Within HSE06, the neutral Pd vacancy in GePdTe (space group No. 198) (24-atom cell, μ_i = μ_i(pure element)) (remark: doubtful: it includes the strain energy of another functional's geometry) is found to have a formation energy E_f of 2.30 eV. O5Sc6 (space group No. 12) was studied in PBEsol, where its density of states N(E) averaged over approximately E_F ± 0.4 eV equals 0.459 states/eV per atom, its arithmetic mean of the Voigt and Reuss shear moduli equals 92.80 GPa, its E_VRH equals 234.8 GPa, its maximum phonon frequency at Γ (simulation cell) equals 480.2 cm^-1, its Poisson's ratio (Voigt–Reuss–Hill average) equals 0.265 and its isotropic aggregate V_P equals 8.065 km s⁻¹. a (100)-oriented GeRu2Ta surface (space group No. 139) (4.1 Å thick layer) was studied in PBEsol, where its surface energy σ equals 2.42 J/m2. RhV15 (space group No. 221) was studied in HSE06, where its density of states N(E) averaged over approximately E_F ± 0.4 eV equals 1.105 states/eV per atom. Within PET-MAD-S 1.6 (machine-learned potential), a (101)-oriented CuGa4Y5 surface (space group No. 123) (6.8 Å thick layer) is found to have a surface energy σ of 1.23 J/m2. Within r2SCAN+D3(BJ)-ATM, a Hf-on-Zr substitution (14-fold site) in kappa-phase Mo4O3Zr9 (site fraction 1/18) is found to have a density of states N(E) averaged over approximately E_F ± 0.4 eV of 0.628 states/eV per atom. BaCrO4 (space group Cmcm) was studied in r2SCAN, where its V/N equals 18.0 A^3/atom. Experimentally, BaCrO4 (Pnma) has a volume of 15.38 Å³/atom (diffraction). Within HSE06, an In-on-Hg substitution in Ag2GeHgS3Se (space group No. 8) (site fraction 1/4) is found to have a calculated largest energy gap near the Fermi level of 0.828 eV and a calculated E_LUMO − E_HOMO of 0.000 eV. The (100) surface of Hf4NiGe (space group I422) (6.5 Å film) was studied in HSE06, where its electron work function equals 2.97 eV. a (001)-oriented CHf2Ni surface (space group No. 63) (5.1 Å thick layer) was studied in r2SCAN, where its average nearest-neighbor distance ⟨d_NN⟩ equals 2.268 Å, its separation of the film's two opposite outermost atomic planes equals 3.567 Å and its min. internuclear distance equals 2.146 Å. Within r2SCAN, the neutral Cu vacancy in BaCuPt (space group No. 187) (cell size N_atoms = 24) is found to have an average outward displacement of the defect's nearest neighbors of 0.134 Å and a maximum atomic displacement in the host lattice of 0.134 Å. Bi substituting for Sn in Cd2SnGeP4 (space group I-4) (1 in 4) was studied in PBEsol (remark: doubtful), where its total spin moment m_s of the cell equals 0.092 μ_B and its maximum spin magnetic moment on a single atom equals 0.008 μ_B. A Cl-on-O substitution in Cs3IrO4 (space group No. 139) (site fraction 1/16) was studied in HSE06, where its substitution energy equals -0.57 eV. Within PBEsol, a (110)-oriented LiSe2Tl surface (space group No. 122) (8.4 Å thick layer) is found to have a surface energy σ of 0.35 J/m2. An Ag-on-Ta substitution (3-fold site) in ε-NTa (space group No. 189) (site fraction 1/18) was studied in r2SCAN, where its substitution energy equals 5.21 eV. Within HSE06, AsBiSr2Zn (space group No. 36) is found to have a calculated largest energy gap near the Fermi level of 0.619 eV and a calculated E_LUMO − E_HOMO of 0.619 eV. Pt3S3Se2Te (space group No. 8) was studied in r2SCAN+D3(BJ), where its V/N equals 20.3 A^3/atom. Within r2SCAN+SOC, a (0001)-oriented Mo3Ti4 surface (space group No. 166) (12.8 Å thick layer) is found to have a density of states N(E) averaged over approximately E_F ± 0.2 eV of 1.413 states/eV per atom. Within PBEsol, Pd substituting for Ru (next to 1 Ag, 7 Al, 2 Co and 4 Ru) in Ru3CoAgAl5 (space group Cm) (1 in 9) is found to have a substitution energy of -0.11 eV. As2OS2 (space group No. 1) was studied in r2SCAN+rVV10, where its formation enthalpy equals -0.54 eV/atom. Within PET-OMat-S (machine-learned potential), a neutral Pt vacancy (next to 1 Fe, 7 Ni and 4 Pt) in Fe2Pt4Ni5 (space group C2/m) (33-atom cell, from the pure elements) is found to have a formation energy E_f of 1.59 eV. A slab model of the (010) surface of HfIn2 (thickness ≈ 14 Å) was studied in HSE06, where its density of states N(E) averaged over approximately E_F ± 0.2 eV equals 0.287 states/eV per atom. Within WC, the neutral Hf vacancy (site 4 of 4) in CHf4N3 (space group No. 12) (48-atom cell, μ_i = μ_i(pure element)) (remark: doubtful: it includes the strain energy of another functional's geometry) is found to have a formation energy E_f of 5.83 eV. a (11-20)-oriented BaGa4Ir2Pd surface (space group No. 166) (4.3 Å thick layer) was studied in BEEF-vdW, where its electron work function equals 3.63 eV.